Computed values

| Crystal | Symmetry | System | Theory | Remark | Result | measured |
|---|---|---|---|---|---|---|
| MgRuP2 | #160 | - | PET-OMat-S (machine-learned potential) | - | C11 89.19 GPa; C12 97.69 GPa; C13 61.12 GPa; C33 94.72 GPa; C44 -16.60 GPa | - |
| Sn3Si5 | #156 | at the lattice parameters of Ge3Si5 | PW91 | - | DOS within ~0.2 eV of EF 0.113 states/eV per atom | - |
| Mg2In2O5 | P63/mmc | +1% biaxial strain in the (11-20) plane | DFT (PBE) | - | average volume per atom 13.5 Å³/atom | - |
| Mg4ZrTiO8 | #12 | ε_[001] = +1.5%, uniaxial | rigid-ion Morse (force field) | - | strain energy per atom 1.914 meV atom⁻¹; tension-positive uniaxial stress 3.510 GPa | - |
| YScGa4N6 | Cm | - | rev-vdW-DF2 | - | theoretical minimum vertical band gap 2.630 eV | - |
| Sr2Pt5Cd5 | Amm2 | - | DFT (PBE) | doubtful: it includes the strain energy of another functional's geometry | formation enthalpy -0.44 eV per atom | - |
| TiSe2 | - | sheet | DFT (PBEsol) | - | lattice constant a 3.461 Å; ⟨dNN⟩ 2.534 Å; thickness d from the bottommost to the topmost atom 3.116 Å | - |
| alpha-lithium metaaluminate | #166 | ε_[0001] = -0.5%, uniaxial | RPBE | - | average volume per atom 8.5 Å³/atom | unstrained LiAlO2 (P41212): volume 10.52 Å³/atom (diffraction) |
| Hf4AlN3 | #194 | (0001)-plane biaxial strain: +1% | DFT (PBEsol) | - | lattice strain Δd/d0 of the (0001) planes -0.768 % | - |
| scandium(III) oxide | #12 | - | rigid-ion Morse (force field) | - | relative total energy (Pna21 phase taken as zero) 8.20 meV atom⁻¹ | - |
| LaBiAl2O6 | P42/mcm | +1% uniaxial strain along [100] | PET-OMat-S+D3(BJ) (machine-learned potential) | - | average volume per atom 10.9 Å³/atom | - |
| 2H-tungsten diselenide | - | - | revPBE+SOC | - | theoretical Eg 0.93 eV | band gap 1.2 eV (indirect) |